First-principles data

Ta3Pt5 in Cmmm, no. 65
functional: DFT (PBEsol)
calculated band gap: 0.0 eV

Pt3In2 in P63/mmc, no. 194, Sr(In) (site 1 of 3), 1/16 substitution
functional: DFT (PBEsol)
remark: doubtful
ΔE_sub: 0.2 eV

VMo4 in R-3m, no. 166, (0001)-oriented surface, t_film = 17.9 Å
functional: HSE06 hybrid DFT
remark: doubtful: it includes the strain energy of another functional's geometry
surface energy γ: 3.5 J/m^2

1T-palladium diselenide in P-3m1, no. 164
functional: HISS
N(E) within ~0.2 eV of EF: 0.271 states/eV per atom
⟨vF⟩: 5.255 10⁵ m/s

plutonium(III) bromide (PuBr3) in Cmcm, no. 63, two-dimensional crystal, layer count 1
functional: rVV10+SOC
maximum local spin moment: 4.729 μB
magnitude of the largest atomic orbital magnetic moment: 2.903 μB

Y3PtZn2 in P-3m1, no. 164, (11-20)-oriented surface, t_film = 9.8 Å
functional: HSE06 hybrid DFT
N(E) within ~0.2 eV of EF: 0.497 states/eV per atom

Sb4As2TeSe3 in Cm, no. 8
functional: r²SCAN+D3(BJ)
ρ_calc: 6.043 g cm⁻³
average distance from each atom to its closest neighbor: 2.613 Å
a-axis length: 11.36 Å
b: 4.061 Å
unit-cell parameter c: 13.12 Å
angle between the a and c axes of the conventional cell: 114.6 degrees

B5As3Sb2 in C2, (100) surface, 15.7 Å film
functional: TM
remark: doubtful: it includes the strain energy of another functional's geometry
surface energy γ: 1.7 J/m^2

Ti6N2O in P-31m, no. 162, Bi(Ti), 16.7% Bi doping
functional: r2SCAN meta-GGA
a-axis length: 5.171 Å
unit-cell parameter c: 5.572 Å
average of the 3 shortest interatomic distances from the doping site: 2.792 Å
relative change in volume per atom: 17.02 %

ScNiCu in I4mm, no. 107, (110)-oriented surface, t_film = 11.3 Å
functional: r2SCAN meta-GGA
average distance from each atom to its closest neighbor: 2.490 Å
slab thickness between the outermost nuclei: 9.362 Å
shortest interatomic distance: 2.392 Å

LuPO4 in P4/nbm
functional: r²SCAN+rVV10
E_form: -3.2 eV/atom
experimental value: LuPO4 (I41/amd): formation enthalpy = -1956 kJ/mol, or -3.378 eV/atom (powder, 298.15 K, oxide-melt solution calorimetry)

Ru2IrCo2 in R3m, no. 160
functional: r2SCAN meta-GGA
remark: doubtful
compression modulus: 236 GPa

FeCo3 in R-3m
functional: MEAM (force field)
atomic volume: 11 Å^3/atom

AsTe2 in P21, no. 4, V(As)^0 (site 1 of 2), As-rich case, periodic cell with 36 atoms
functional: HSE06+D3(BJ)
remark: doubtful: it includes the strain energy of another functional's geometry
defect formation energy: 1.6 eV

α-NbPt3, (100)-oriented surface, t_film = 4.6 Å
functional: HSE06 hybrid DFT
calculated band gap: 0.0 eV

ZnCdSn2As4 in I-4, no. 82
functional: DFT (PBEsol)
ρ_calc: 5.620 g cm⁻³
average distance from each atom to its closest neighbor: 2.521 Å
a-axis length: 5.959 Å
unit-cell parameter c: 11.89 Å
avg. distance from Cd to its 4 NNs: 2.612 Å
avg. distance from Zn to its 4 NNs: 2.462 Å